Calculated properties

Li<sub>2</sub>Pt<sub>2</sub>La<sub>4</sub>In<sub>7</sub>Mg (No. 1), -1.5% (001) biaxial strain by DFT (PBEsol) → volume 22.9 Å³/atom
SiO2 (Ama2), at 12 GPa by DFT (PBEsol) → volume 11.5 Å³/atom; vs measured: SiO2 (P3221) at ambient pressure: volume = 12.56 Å³/atom (diffraction)